## O8Pb6Si (space group F-43m, cubic)
r2SCAN+rVV10 results
modulus of rigidity: 24 GPa
elastic modulus: 60 GPa

## AsSbSe3 (space group Pnma, orthorhombic)
G0W0 with spin-orbit coupling results
calculated VBM–CBM gap: 0.83 eV

## B4Rh4Th (space group P42/nmc, tetragonal)
DFT-r2SCAN results
mean atomic volume: 12.1 Å^3/atom

## ThSbSe (space group P4/nmm)
r2SCAN+rVV10 results
net spin moment: 0.00 μB/atom

## BaC2O4·H2O (space group C2/m)
DFT-HSE06 results
mean atomic volume: 12.0 Å^3/atom
measured: volume = 11.55 Å³/atom (293 K, diffraction)

## NY2 (space group P-3m1, trigonal)
DFT-r2SCAN results
E_f: -1.24 eV/atom

## Mg3MoN4 (space group Pmn21)
DFT-HSE06 results
calculated lowest direct bandgap: 4.33 eV
calculated SOC-corrected band gap: 4.24 eV

## LiAsF6 (space group R-3), (01-12) surface
r2SCAN+rVV10 results
semilocal electron affinity χ = E_vac − E_C: 4.22 eV
ionization potential (semilocal DFT): 10.96 eV

## MoO4Sr2 (space group Cmce, orthorhombic)
r2SCAN+U+rVV10 results
incompressibility: 136 GPa

## Pd2Se (space group Pnma, orthorhombic), (111)-oriented surface
DFT-r2SCAN results
work function: 5.13 eV

## Ag32RuSe32Sn7 (space group Cm, monoclinic)
r2SCAN+rVV10 results
net spin moment: 0.00 μB/atom

## AsScTe (space group Pnma, orthorhombic)
r2SCAN+rVV10 results
mean atomic volume: 22.2 Å^3/atom

## AlTcZr2 (space group P4/mmm, tetragonal), (103)-oriented surface
DFT-r2SCAN results
surface formation energy: 2.02 J m⁻²

## chalcopyrite InLiSe2 (space group I-42d, tetragonal)
r2SCAN+rVV10 results
E_f: -1.03 eV/atom

## AgIrS2 (space group P21/m, monoclinic)
DFT-r2SCAN results
electronic contribution to the dielectric constant from r2SCAN: 10.93

## LiLaSb (space group P4/nmm)
r2SCAN+rVV10 results
incompressibility: 48 GPa